Simulation summary

When KNaNb2O6 (alloy, Amm2) is measured, the electronic permittivity is 4.8 (99% dense, 295 K, oscillator fit to infrared reflectivity and THz spectra). When Na0.5K0.5NbO3 (alloy, Amm2) is measured, the refractive index is 2.247 (film, at 670 nm, in the basal plane, 298 K, waveguide refractometry). When sodium potassium niobate in Pm is calculated with r2SCAN+D3(BJ), the mean electronic dielectric constant ε_∞ is 4.844 and the static refractive index n(0) averaged over directions is 2.201.
We ran hybrid DFT (HSE06) on Ca2SrAs2P in Amm2 and found that its ΔH_f is -1.19 eV/atom.
When intermetallic MoRu2RhAl2 in P4mm is calculated with SOGGA, the computed band gap E_g is 0.00 eV.
We ran hybrid DFT (HSE06) on Hf2Nb7 in C2/m and found that its computed band gap E_g is 0.00 eV.
We ran SG4 on intermetallic Al5Sn in Cmmm and found that its atomic volume is 17.9 A^3/atom.
We ran DFT (PBEsol) on Cu3AsS4 in P-43m (+1% isotropic strain within the (111) plane) (remark: without LO-TO splitting) and found that its maximum zone-center phonon frequency (no LO-TO splitting) is 325 cm^-1.
We ran vdW-DF-C09 on BaCdAu2Ag in F222 and found that its mean density of states in a window of roughly ±0.4 eV centred on E_F is 0.395 states/eV per atom.
When Al3In2P4Sb in R3m (+1% isotropic strain within the (11-20) plane) is calculated with r2SCAN+D3(BJ), the computed lowest direct bandgap is 0.878 eV.
We ran PBE0 on lead mercury sulfide (PbHg2S3) in Cc (remark: doubtful: it relaxed to a cell whose proportions differ from the given one's by over 8%) and found that its computed lowest direct bandgap is 2.745 eV.
When CaMg2N2 in P-3m1 is calculated with PET-OMAD-S (machine-learned potential), the direction-averaged lattice contribution to the thermal conductivity at 300 K is 14.75 W m-1 K-1, the lattice contribution to the thermal conductivity normal to the c axis at 300 K is 15.78 W m-1 K-1, the κ_ph ∥ c at 300 K is 12.70 W m-1 K-1 and the average lattice thermal conductivity of the isotopically pure crystal at 300 K is 15.16 W m-1 K-1.
Measurements on unstrained CuSbS2 (Pnma) find a volume of 20.69 Å³/atom (diffraction). When chalcostibite copper antimony disulfide (+1.2% [100] uniaxial strain) is calculated with hybrid DFT (HSE06), the atomic volume is 21.2 A^3/atom.
We ran r2SCAN+rVV10+SOC on rubidium lanthanum indium chloride (RbLaIn2Cl6) in R3 (remark: doubtful: it relaxed to a cell whose proportions differ from the given one's by over 8%) and found that its computed lowest direct bandgap is 3.511 eV.